First-principles data

We ran PBEsol on the (0001) surface of ruthenium covered by one quarter of a monolayer of carbon (remark: the added element's arrangement is assumed) and found that its vacuum work function is 5.54 eV.
When Cu(111) with Ti in a quarter of its top layer is calculated with PBEsol (remark: the added element's arrangement is assumed), the vacuum work function is 4.35 eV.
When the (101) surface of HfSi in Pnma (outer planes as cut: Si/HfSi/Hf/Hf at depths of 0.0/0.4/1.5/1.9 Å, axes: 6.9 × 3.8 × 5.2 Å) is calculated with r2SCAN+rVV10//rev-vdW-DF2 (remark: not checked against measurements), the vacuum work function is 4.75 eV.
We ran rev-vdW-DF2 on the (311) surface of NiSi<sub>2</sub> in Fm-3m (outer planes as cut: Si/Si/Ni/Si at depths of 0.0/0.8/1.2/1.6 Å) (remark: not checked against measurements) and found that its vacuum work function is 4.88 eV. In the lab, NiSi2 (Fm-3m) shows a work function of 5.03 eV.
When the (010) surface of IrSi in Pnma (axes: 5.6 × 3.3 × 6.3 Å) is calculated with optB88-vdW//rev-vdW-DF2 (remark: not checked against measurements), the vacuum work function is 5.11 eV. In experiments on IrSi (Pnma), the work function is 5.08 eV (photoemission in UHV).
We ran RPBE//rev-vdW-DF2 on the (110) surface of CoSi in P2<sub>1</sub>3 (outer planes as cut: Si/Si/CoSi/Co at depths of 0.0/0.4/1.0/1.6 Å) (remark: not checked against measurements) and found that its vacuum work function is 4.70 eV. Measurements on CoSi (P213) find a work function of 4.87 eV (polycrystal).
We ran r2SCAN+rVV10//rev-vdW-DF2 on the (131) surface of ScSi in Cmcm (outer planes as cut: Sc/Si/Si/Sc at depths of 0.0/0.3/0.4/0.7 Å, axes: 4.0 × 9.9 × 3.7 Å) (remark: not checked against measurements) and found that its vacuum work function is 3.58 eV.
We ran RPBE//rev-vdW-DF2 on the (021) surface of ZrSi<sub>2</sub> in Cmcm (outer planes as cut: Si/Zr/Zr/Si at depths of 0.0/0.7/0.9/1.6 Å, axes: 3.7 × 14.8 × 3.7 Å) (remark: not checked against measurements) and found that its vacuum work function is 3.71 eV. Measurements on ZrSi2 (Cmcm) find a work function of 3.9 eV.
When Ir(111) with In in a quarter of its top layer is calculated with RPBE (remark: the added element's arrangement is assumed), the vacuum work function is 4.55 eV.
We ran RPBE on Mo(110), with half a layer of O in threefold hollows (2×1) and found that its vacuum work function is 5.03 eV.
When the (10-10) surface of Ti<sub>5</sub>Si<sub>3</sub> in P6<sub>3</sub>/mcm (outer planes as cut: Si2/Si2/Ti2/Ti2 at depths of 0.0/1.4/1.8/2.3 Å) is calculated with RPBE//rev-vdW-DF2 (remark: not checked against measurements), the vacuum work function is 4.98 eV. In the lab, Ti5Si3 (P63/mcm) shows a work function of 3.71 eV.
When the (20-21) surface of VSi<sub>2</sub> in P6<sub>2</sub>22 (outer planes as cut: VSi2/VSi2/Si/VSi at depths of 0.0/0.6/1.2/1.3 Å) is calculated with r2SCAN+rVV10//rev-vdW-DF2 (remark: not checked against measurements), the vacuum work function is 4.43 eV. As measured, VSi2 (P6222) has a work function of 3.2 eV (298 K).
When the (2 2 -1) face of WSi<sub>2</sub> (C11b structure, unreconstructed, vicinal to (110), lowest-energy edge termination in PBEsol at midway chemical potentials, whose least coordinated atom is Si with 5 neighbours, with 1 more Si atom per period than the crystal and its terraces would have) is calculated with RPBE on rescaled PBEsol geometries (remark: not checked against measurements), the vacuum work function is 4.22 eV.
We ran rev-vdW-DF2 on the (10-10) surface of WAl<sub>5</sub> in P6<sub>3</sub>22 (outer planes as cut: Al3W/Al3W/Al4/AlW at depths of 0.0/1.4/2.8/4.2 Å) (remark: not checked against measurements) and found that its vacuum work function is 4.34 eV.
We ran RPBE//rev-vdW-DF2 on the (213) surface of Pt2Si in I4/mmm (outer planes as cut: Pt/Si/Pt/Pt at depths of 0.0/0.3/0.7/1.3 Å, axes: 4.0 × 4.0 × 6.0 Å) (remark: not checked against measurements) and found that its vacuum work function is 4.97 eV. In experiments on Pt2Si (I4/mmm), the work function is 5.6 eV.
When the (100) surface of TiSi in Pnma (outer planes as cut: Ti/Si/Si/Ti at depths of 0.0/0.9/1.4/2.3 Å, axes: 6.5 × 3.6 × 5.0 Å) is calculated with rev-vdW-DF2 (remark: not checked against measurements), the vacuum work function is 3.29 eV.
When the (4 3 -1) face of NiAl in Pm-3m (miscut from (110), without reconstruction) is calculated with r2SCAN+rVV10 on rescaled PBEsol geometries (remark: not checked against measurements), the vacuum work function is 4.74 eV.
When the Al-ended (100) surface of RuAl in Pm-3m (unreconstructed) is calculated with LDA on rescaled PBEsol geometries (remark: not checked against measurements), the vacuum work function is 3.34 eV.
We ran r2SCAN+rVV10 on rescaled PBEsol geometries on the (775) surface of Rh in Fm-3m (miscut from (111), without reconstruction) (remark: not checked against measurements; run without spin, though a magnetic state lies lower) and found that its vacuum work function is 5.04 eV. When Rh (Fm-3m) is measured, the work function is 4.6 eV (photoelectric).
When the (111) surface of Mo<sub>3</sub>Al in Pm-3n (outer planes as cut: Mo3/Al/Mo3/Al at depths of 0.0/0.7/1.4/2.1 Å) is calculated with RPBE//rev-vdW-DF2 (remark: not checked against measurements), the vacuum work function is 3.86 eV.
We ran RPBE on rescaled PBEsol geometries on the (223) surface of Al<sub>3</sub>Sc (L12 structure, unreconstructed, vicinal to (111), second lowest-energy edge termination in PBEsol at midway chemical potentials, whose least coordinated atom is Al with 7 neighbours, with 0.33 fewer Sc atoms per period than the crystal and its terraces would have) (remark: not checked against measurements) and found that its vacuum work function is 4.05 eV.
When adsorbate-free Ti(0001) is calculated with PBEsol on r2SCAN+rVV10 geometries, the vacuum work function is 4.49 eV.
We ran RPBE//rev-vdW-DF2 on the (011) surface of Rh2Si in Pnma (outer planes as cut: Rh2/Rh2/Rh2/Rh2 at depths of 0.0/0.9/1.3/2.2 Å, axes: 5.5 × 3.9 × 7.4 Å) (remark: not checked against measurements) and found that its vacuum work function is 4.23 eV.
We ran LDA on rescaled PBEsol geometries on the (210) surface of Ta in Im-3m (unreconstructed, vicinal to (110)) (remark: not checked against measurements) and found that its vacuum work function is 4.35 eV. In the lab, Ta (Im-3m) shows a work function of 4 eV.
When the (10-12) surface of NbSi<sub>2</sub> in P6<sub>4</sub>22 (outer planes as cut: Si/Si2/Si/NbSi at depths of 0.0/0.5/0.9/1.3 Å) is calculated with RPBE//rev-vdW-DF2 (remark: not checked against measurements), the vacuum work function is 4.80 eV. When NbSi2 (P6222) is measured, the work function is 4.34 eV.
When the (111) surface of NiSi in Pnma (outer planes as cut: Ni/Si/Ni/Ni at depths of 0.0/0.2/1.0/1.2 Å, axes: 5.2 × 3.4 × 5.6 Å) is calculated with r2SCAN+rVV10//rev-vdW-DF2 (remark: not checked against measurements; the surface reconstructs far from this termination), the vacuum work function is 4.81 eV. Experimentally, NiSi (Pnma) has a work function of 4.82 eV.
When the (221) surface of CoSi<sub>2</sub> (unreconstructed fluorite lattice, miscut from (111), terraces capped by a whole Si-Co-Si triple layer, second most favourable edge in PBEsol with chemical potentials halfway between their limits, 4-coordinate Si as the most undercoordinated atom, 1 additional Si atom per repeat compared with the bulk and terraces) is calculated with r2SCAN+rVV10 on rescaled PBEsol geometries (remark: not checked against measurements), the vacuum work function is 5.28 eV.
When the (100) surface of Ni2Si in Pnma (outer planes as cut: Ni/Ni/Si/Si at depths of 0.0/0.6/0.9/1.2 Å, axes: 5.0 × 3.7 × 7.0 Å) is calculated with rev-vdW-DF2 (remark: not checked against measurements), the vacuum work function is 5.01 eV. In the lab, Ni2Si (Pnma) shows a work function of 4.94 eV.
When the (211) surface of VAl3 in I4/mmm (outer planes as cut: Al/Al/V/Al at depths of 0.0/0.4/0.8/1.2 Å, axes: 3.8 × 3.8 × 8.3 Å) is calculated with RPBE//rev-vdW-DF2 (remark: not checked against measurements), the vacuum work function is 4.38 eV.
We ran optB88-vdW//rev-vdW-DF2 on the (210) surface of PdAl in P2<sub>1</sub>3 (outer planes as cut: AlPd/Pd/Al/Al at depths of 0.0/0.2/0.3/0.4 Å) (remark: not checked against measurements) and found that its vacuum work function is 4.87 eV.
We ran rev-vdW-DF2 on the (211) surface of NbAl<sub>3</sub> in I4/mmm (outer planes as cut: Nb/Al/Al/Al at depths of 0.0/0.4/0.8/1.3 Å, axes: 3.8 × 3.8 × 8.6 Å) (remark: not checked against measurements) and found that its vacuum work function is 3.86 eV.
We ran rev-vdW-DF2 on the (111) surface of TiSi<sub>2</sub> in Fddd (outer planes as cut: Si/Si/Ti/Ti at depths of 0.0/0.9/1.3/2.2 Å, axes: 4.8 × 8.3 × 8.5 Å) (remark: not checked against measurements) and found that its vacuum work function is 4.65 eV. Measurements on TiSi2 (Fddd) find a work function of 3.95 eV.